DFT results

Compound  Space group  System  Functional  Result  experiment
orthorhombic AlGaInSb3  Imm2  ε_biax = -1% in the (100) plane  GGA-PBEsol  unit cell dimension a 4.460 Å; b lattice parameter 4.392 Å; length of lattice vector c 18.59 Å; crystal density 5.260 g/cm³; avg. NN distance r_NN 2.678 Å; minimum distance from Al to its nearest neighbors 2.658 Å  -
trigonal GaIn5N6  P3m1  ε_biax = -1.5% in the (11-20) plane  GGA-PBE  unit cell dimension a 3.496 Å; length of lattice vector c 16.91 Å; crystal density 6.660 g/cm³; avg. NN distance r_NN 2.112 Å; minimum distance from In to its nearest neighbors 2.149 Å; longest center-to-vertex distance in the In coordination polyhedron 2.189 Å  -
trigonal Al5N6Y  P3m1  ε_biax = +4.5% in the (11-20) plane  GGA-PBE  unit cell dimension a 3.315 Å; length of lattice vector c 16.44 Å; crystal density 3.383 g/cm³; avg. NN distance r_NN 1.978 Å; minimum distance from Y to its nearest neighbors 2.151 Å; longest center-to-vertex distance in the Y coordination polyhedron 2.456 Å  -
wurtzite InP  P63mc  at 0.5 GPa  GGA-PBE  unit cell dimension a 4.199 Å; length of lattice vector c 6.890 Å; crystal density 4.602 g/cm³; avg. NN distance r_NN 2.573 Å  InP (F-43m) at ambient pressure: density 4.79 g/cm³ (300 K); InP (P63mc): a = 4.142, c = 6.801 Å (nanostructure, X-ray diffraction)
SrTi2HfO6  R32  -  GGA-PBE  unit cell dimension a 5.592 Å; length of lattice vector c 13.22 Å; crystal density 6.371 g/cm³; avg. NN distance r_NN 2.027 Å  -
trigonal S3TeTi2  P3m1  ε_biax = -1% in the (0001) plane  PBE+D3(BJ)  unit cell dimension a 3.330 Å; length of lattice vector c 12.28 Å; crystal density 4.499 g/cm³; avg. NN distance r_NN 2.474 Å; minimum distance from S to its nearest neighbors 2.365 Å; longest center-to-vertex distance in the S coordination polyhedron 2.444 Å  -
orthorhombic MoN2W  Pmm2  -1.5% strain applied along the [001] axis  GGA-PBE  unit cell dimension a 2.880 Å; b lattice parameter 2.892 Å; length of lattice vector c 4.905 Å; crystal density 12.51 g/cm³; avg. NN distance r_NN 2.175 Å; minimum distance from W to its nearest neighbors 2.154 Å  -
monoclinic Al2Cu2Se3Te  C2  +0.8% strain applied along the [100] axis  GGA-PBE  unit cell dimension a 12.81 Å; b lattice parameter 5.740 Å; length of lattice vector c 5.762 Å; crystal density 4.774 g/cm³; avg. NN distance r_NN 2.462 Å; minimum distance from Al to its nearest neighbors 2.440 Å  -
CrTi5ZrN7  I4mm  -  GGA-PBEsol  unit cell dimension a 3.017 Å; length of lattice vector c 29.62 Å; crystal density 5.920 g/cm³; avg. NN distance r_NN 2.054 Å; minimum distance from Ti to its nearest neighbors 1.962 Å; longest center-to-vertex distance in the Ti coordination polyhedron 2.313 Å  -
monoclinic Ag2CoO7P2  C2/c  -  PBE+U  unit cell dimension a 16.94 Å; b lattice parameter 5.053 Å; length of lattice vector c 9.122 Å; β (conventional cell) 116.1 °  -
orthorhombic AlCoHo  Amm2  -  GGA-PBE  unit cell dimension a 8.405 Å; b lattice parameter 5.371 Å; length of lattice vector c 9.183 Å  -
LiFeSe2O8  C2/m  -  PBE+U  unit cell dimension a 8.356 Å; b lattice parameter 5.506 Å; length of lattice vector c 6.931 Å; β (conventional cell) 94.10 °  -
Ga2AlInAsSb3  Cm  -  GGA-PBEsol  unit cell dimension a 14.37 Å; b lattice parameter 4.314 Å; length of lattice vector c 7.485 Å; crystal density 5.243 g/cm³; avg. NN distance r_NN 2.583 Å; β (conventional cell) 100.0 °  -
cubic Al2CV3  P4132  -  GGA-PBE  unit cell dimension a 6.673 Å  -
orthorhombic Ba2BiNbO6  Pmm2  -  GGA-PBEsol  unit cell dimension a 4.091 Å; b lattice parameter 8.012 Å; length of lattice vector c 5.303 Å; crystal density 6.426 g/cm³; avg. NN distance r_NN 2.126 Å  -
double perovskite Ba2LuNbO6  -  -  DFT-LDA  unit cell dimension a 8.269 Å; crystal density 7.502 g/cm³; avg. NN distance r_NN 2.187 Å  -